Pb2UTeO8 (P21/c): calculated and measured properties

Volume. Experiment gives 14.77 Å³/atom (296 K, diffraction). Calculations give 14.76 Å³/atom with PBEsol, 15.64 Å³/atom with MACE-MPA-0 (machine-learned potential), 15.09 Å³/atom with HSE06, 14.66 Å³/atom with r2SCAN+rVV10, 14.95 Å³/atom with r2SCAN and 14.34 Å³/atom with LDA+U.